Calculated properties

rev-vdW-DF2 run on GaNb5Sn2(001) slab (space group C2/c), 11.5 Å thick film finished: vacuum work function = 4.3 eV
LDA run on PdSe2 (space group Pa-3), (001) surface, 6.2 Å film finished: vacuum work function = 5.4 eV [measured: PdSe2 (puckered pentagonal layered, Pbca): work function = 4.88 eV (film, 20 layers, Kelvin probe force microscopy)]
rev-vdW-DF2 run on Hf3Cu (space group P4/mmm), (110) surface, 6.6 Å film finished: vacuum work function = 4.1 eV
PBEsol run on Ti2RuNi2Al5 (space group P4/mmm), (110) surface, 6.2 Å film finished: vacuum work function = 4.4 eV
r2SCAN run on NiScSn(110) slab (space group F-43m), 4.3 Å thick film finished: vacuum work function = 3.8 eV
PBEsol run on AlNNbTi(11-20) slab (space group P-6m2), 6.0 Å thick film finished: vacuum work function = 3.5 eV
PBEsol run on Co3CuNb2(110) slab (space group Ama2), 8.5 Å thick film finished: vacuum work function = 4.2 eV
LDA run on TiCo3, (0001) film, about 8 Å thick, with Pt for the outermost Ti finished: vacuum work function = 5.4 eV
PBEsol run on CaIn2Pd4, (100)-oriented film, thickness t ≈ 12 Å (ordered-cell indices), Ba substitution at the outermost Ca sites finished: vacuum work function = 3.4 eV
r2SCAN+D3(BJ) run on Se3Ti2(010) slab (space group P2_1/m), 3.5 Å thick film finished: vacuum work function = 4.9 eV
PBEsol run on MnTa2W(110) slab (space group P4/mmm), 11.0 Å thick film finished: vacuum work function = 4.8 eV
HSE06 run on Ni4Au2Si7, (001) film, about 8 Å thick finished: vacuum work function = 5.1 eV
N12 run on ordered Ta2W0.5Mo0.5(110) slab (space group P4/mmm), 9.1 Å thick film finished: vacuum work function = 4.4 eV
HSE06 run on In2Se(0001) slab (space group P-3m1), 11.1 Å thick film finished: vacuum work function = 3.5 eV
vdW-DF2 run on CaCoH6Li, (110)-oriented film, ~9 Å thick, outermost H replaced by Br (remark: doubtful) finished: vacuum work function = 3.7 eV
MS1 run on SrMg3La2 (space group P4/mmm), (101) surface, 15.1 Å film finished: vacuum work function = 2.8 eV
TASK run on PdPt4Zr(010) slab (space group Cmcm), 5.9 Å thick film finished: vacuum work function = 4.3 eV
r2SCAN+rVV10 run on Nb2RuTa2(110) slab (space group I4/mmm), 6.8 Å thick film finished: vacuum work function = 4.6 eV
PBEsol run on paolovite (Pd2Sn), (010) slab, 4.3 Å thick film finished: vacuum work function = 4.8 eV
HSE06 run on Li2O4PbRb2(010) slab (space group C2/m), 5.1 Å thick film finished: vacuum work function = 3.6 eV
r2SCAN+D3(BJ) run on Mo4ReS9Te (space group Cm), freestanding sheet, 1-layer (remark: doubtful) finished: vacuum work function = 4.0 eV
r2SCAN run on AuPt2Zn7(11-20) slab (space group P3m1), 4.3 Å thick film finished: vacuum work function = 4.3 eV
HSE06 run on HfSiTa, (100)-oriented film, ~11 Å thick, indexed on the ordered crystal's axes finished: vacuum work function = 4.3 eV
r2SCAN run on AlSc2Si2(100) slab (space group P4/mbm), 9.8 Å thick film finished: vacuum work function = 3.5 eV
r2SCAN run on Co3Ni2Pt(11-20) slab (space group P3m1), 3.8 Å thick film finished: vacuum work function = 4.6 eV
HSEsol run on Al3MnRh2(110) slab (space group P4/mmm), 8.3 Å thick film (remark: doubtful) finished: vacuum work function = 4.9 eV
HSE06 run on In2NTi6(111) slab (space group Fm-3m), 19.1 Å thick film finished: vacuum work function = 4.5 eV
HSE06 run on BaNi2Si (space group R-3m), (11-20) surface, 12.0 Å film finished: vacuum work function = 2.6 eV
r2SCAN run on Rb2NaHgF6 (space group I4/m), (100) surface, 6.1 Å film finished: vacuum work function = 7.4 eV
r2SCAN run on MoPt(101) slab (space group P4/mmm), 11.3 Å thick film finished: vacuum work function = 5.1 eV
r2SCAN run on BaBiLa(100) slab (space group I4/mmm), 4.9 Å thick film finished: vacuum work function = 2.5 eV
HSE06 run on CoGeNb(001) slab (space group Pnma), 10.6 Å thick film finished: vacuum work function = 3.9 eV